GLLB-SC run on PbSSeSn [Pm], biaxially strained by -3% in the (001) plane finished: computed smallest direct gap = 1.185 eV
PBE run on Al2CoCu [Cmme], biaxially strained by -1.5% in the (001) plane finished: a = 4.945 Å, b-axis lattice constant = 7.788 Å, lattice parameter c = 5.079 Å, mass density = 5.991 g cm⁻³, mean nearest-neighbour (NN) spacing = 2.476 Å, shortest Co nearest-neighbour distance = 2.475 Å
PBEsol run on S3SeTi2, nanosheet (remark: doubtful) finished: average DOS within approximately ±0.2 eV of the Fermi level = 0.186 states/eV per atom
TPSS run on FePdRh2 [P4mm], lattice fixed to that of FeCo2Pd finished: magnetization M = 0.62 μB per atom
r2SCAN run on M'-YTaO4 [P2/c] (remark: doubtful: it includes the strain energy of another functional's geometry) finished: enthalpy of formation = -3.57 eV/atom; vs measured: formation enthalpy -2067 kJ/mol (M' monoclinic, powder, 298 K, oxide melt solution calorimetry with literature oxide enthalpies)
SevenNet-0 (machine-learned potential) run on RbAgF3 [Pm-3m] finished: bulk modulus B_0 = 42 GPa
PBE+U run on Gd3YO6 [R-3] finished: largest atomic spin magnetic moment = 6.840 μ_B
MACE-MPA-0 (machine-learned potential) run on Ge3Si [P-6m2] finished: enthalpy of formation = 0.02 eV/atom
LDA run on manganese(II) sulfide (MnS) [P63/mmc] (remark: not the ground state) finished: mass density = 6.034 g cm⁻³, mean nearest-neighbour (NN) spacing = 2.292 Å, a = 3.143 Å, lattice parameter c = 5.597 Å, mean S-site bond distance (CN = 6) = 2.292 Å; vs measured: MnS (alabandite, Fm-3m): density 4.054 g/cm³
Tersoff (force field) run on GeSi [R-3m], biaxially strained by +2% in the (10-10) plane finished: lowest q = 0 optical phonon frequency ν_opt (minus sign if imaginary) = 142.9 cm⁻¹
LDA run on hcp Re [P63/mmc], at 2.5 GPa finished: V/N = 14.3 Å3/atom; vs measured: Re (P63/mmc) at ambient pressure: volume 14.71 Å³/atom (diffraction)
TPSS run on C2Ge2PbSi3 [P3m1] (remark: doubtful: it includes the strain energy of another functional's geometry) finished: enthalpy of formation = 0.21 eV/atom
LDA run on Na3As-type sodium antimonide (remark: without LO-TO splitting) finished: highest optical phonon frequency at Γ = 207 cm⁻¹
SevenNet-l3i5 (machine-learned potential) run on AlGa3Sb4 [R3m], +2.25% [0001]/[1-100] shear strain finished: E(ε) − E(0) = 0.718 meV/atom, shear stress σ_s = 0.344 GPa
PBEsol run on Nb2O12Pb2SrZr2 [R-3m] finished: enthalpy of formation = -2.72 eV/atom
PBEsol run on GeSe2Sn, nanosheet, biaxially strained in plane by +1.2% (remark: doubtful: the k-points may have missed a band edge, or a crossing of bands) finished: E_vac − E_VBM = 4.92 eV